Simulation summary

wurtzite CdSe [P63mc] was studied in PET-OMat (a learned potential that was trained on PBE), at its own relaxed structure and not DFT's, where its ΔEf equals -0.6 eV atom⁻¹. Experimentally, it has a formation enthalpy of -140 kJ/mol (298 K, thermochemical tables).
Within HSE06 hybrid DFT, cubic NaClO₃ is found to have a ΔEf of -0.6 eV atom⁻¹. Measurements on it find a formation enthalpy of -365.8 kJ/mol, or -0.7583 eV/atom (298 K).